{"formula": "Ni3Ge", "sg": "Pmmn", "xc": "hybrid DFT (HSE06)", "calculated energy gap [eV]": 0.0}
{"formula": "BaSr3Zn2(110) slab", "sg": "P4mm", "case": "d_slab = 11.1 Å", "xc": "DFT (r2SCAN)", "calculated energy gap [eV]": 0.0}
{"formula": "Ag2Mg6Pt(10-11) slab", "sg": "P-3m1", "case": "d_slab = 14.7 Å", "xc": "HSE12s", "calculated energy gap [eV]": 0.0}
{"formula": "MoN3Ta2(10-11) slab", "sg": "P-62m", "case": "d_slab = 9.7 Å", "xc": "r²SCAN+SOC", "calculated energy gap [eV]": 0.0}
{"formula": "Cu3NiAl6", "sg": "Amm2", "xc": "DFT (PBEsol)", "calculated energy gap [eV]": 0.0}
{"formula": "Ca6SeTe5(010) slab", "sg": "C2/m", "case": "d_slab = 13.2 Å", "xc": "hybrid DFT (HSE06)", "calculated energy gap [eV]": 2.2}
{"formula": "SSeW", "sg": "Pnma", "case": "2D form, 3-layer stack", "experiment": "SSeW (P3m1): optical gap 1.84 eV (film, 1 layer, photoluminescence band centre)", "xc": "rMS-RPBEl", "calculated energy gap [eV]": 1.4}
{"formula": "In2AlN3", "sg": "I-4m2", "case": "(100) surface, 8.4 Å film", "xc": "DFT (r2SCAN)", "calculated energy gap [eV]": 0.8}
{"formula": "Au4Cu5Zn", "sg": "C2/m", "case": "(110) surface, 11.2 Å film", "xc": "DFT (r2SCAN)", "calculated energy gap [eV]": 0.0}
{"formula": "Ruddlesden-Popper MoO4Sr2", "experiment": "band gap 0 eV (a metal, no gap)", "xc": "hybrid DFT (HSE06)", "calculated energy gap [eV]": 0.0}
{"formula": "O2RbSc(110) slab", "sg": "I-42d", "case": "d_slab = 8.4 Å", "xc": "DFT (r2SCAN)", "calculated energy gap [eV]": 3.2}
{"formula": "AlPd2ScSr(100) slab", "sg": "I-4m2", "case": "d_slab = 8.5 Å", "xc": "HSE12s+SOC", "calculated energy gap [eV]": 0.0}
{"formula": "SmTlTe2", "sg": "R-3m", "xc": "hybrid DFT (HSE06)", "calculated energy gap [eV]": 0.0}
{"formula": "AlPt2Ti(110) slab", "sg": "P4/mmm", "case": "d_slab = 6.0 Å", "xc": "HISS+SOC", "calculated energy gap [eV]": 0.0}
{"formula": "Sr3Bi2O", "sg": "Cmcm", "xc": "HISS", "calculated energy gap [eV]": 0.0}
{"formula": "KBiTe2", "sg": "R-3m", "case": "(11-20) surface, 6.8 Å film", "xc": "DFT (PBEsol)", "calculated energy gap [eV]": 0.7}
{"formula": "Cr4Al", "sg": "I4/m", "case": "(110) surface, 13.6 Å film", "xc": "HSE03", "calculated energy gap [eV]": 0.0}
{"formula": "CdO7V2Zn", "sg": "C2", "xc": "B3LYP", "calculated energy gap [eV]": 4.1}
{"formula": "La3CoAl3Sn2", "sg": "P-62m", "case": "(10-10) surface, 19.2 Å film", "xc": "hybrid DFT (HSE06)", "calculated energy gap [eV]": 0.0}
{"formula": "CoCr2Ge(110) slab", "sg": "F-43m", "case": "d_slab = 8.1 Å", "xc": "DFT (PBEsol)", "remark": "doubtful", "calculated energy gap [eV]": 0.0}
{"formula": "Cl5Cs2HfI", "sg": "I4mm", "xc": "GW (G0W0@HSE06)", "calculated energy gap [eV]": 5.9}
{"formula": "BiTe3Y4(100) slab", "sg": "I4/mmm", "case": "d_slab = 6.1 Å", "xc": "hybrid DFT (HSE06)", "calculated energy gap [eV]": 0.0}
{"formula": "AlGa2N4Sc", "sg": "Pm", "xc": "r²SCANh", "calculated energy gap [eV]": 4.0}
{"formula": "F5Rb2Ti(010) slab", "sg": "Immm", "case": "d_slab = 15.8 Å", "xc": "hybrid DFT (HSE06)", "remark": "doubtful", "calculated energy gap [eV]": 0.9}